Crystal & Space group & System & Functional & Remark & Result & measured \\
\hline
ScInYN₃ & P3̄m1, no. 164 & C-on-N substitution (next to 6 In), x_C = 5.56% & RPBE & doubtful: the moment doesn't fit the electron count, so bands are partly filled on this k-mesh & total spin moment m_s of the cell 0.880 μB; largest atomic spin magnetic moment 0.191 μB & - \\
PbSn₃O₈ & Cmmm, no. 65 & neutral O vacancy (site 3 of 3), 24-site supercell & GGA-PBE & - & mean outward displacement of first-shell atoms from the defect site -0.118 angstrom; largest host-atom relaxation distance 0.714 angstrom & - \\
tetragonal rutile vanadium(IV) oxide (100) & - & t_film = 11.4 Å & GGA-PBEsol & doubtful & mean distance to the closest neighbouring atom 1.839 angstrom; slab thickness between the outermost nuclei 11.11 angstrom; shortest nearest-neighbor distance 1.742 angstrom & - \\
Be (beryllium) & P6₃/mmc, no. 194 & neutral lattice vacancy, supercell size: 72 atoms, reference: pure elements & r²SCAN & doubtful & formation enthalpy 1.0 eV & Be (hcp, P63/mmc): vacancy formation energy = 0.86 eV \\
Na₂BaNBr & P4/mmm, no. 123 & Cd-on-Na substitution, x_Cd = 12.5% & GGA-PBEsol & - & density of states within about 0.4 eV of the Fermi energy 0.173 states/eV per atom & - \\
Cs₂SnI₆ (cesium hexaiodostannate(IV)) & Fm3̄m, no. 225 & - & PET-OMAD-S (machine-learned potential) & - & atomic volume 43 Å³ per atom & volume = 43.67 Å³/atom (293 K, diffraction) \\
α-quartz silicon(IV) oxide (0001) & P3₂21, no. 154 & t_film = 7.3 Å & GGA-PBEsol & - & VBM depth below vacuum 8.5 eV & SiO2 (amorphous): ionisation energy = 9.4 eV \\
ScInN2 & R-3m & O substituting for N, 1 in 14 & GGA-PBEsol & - & length of lattice vector a 3.245 angstrom; cell length c 15.68 angstrom; average distance from the impurity site to the 6 nearest atoms 2.339 angstrom; atomic volume change ΔΩ/Ω_0 0.319 % & - \\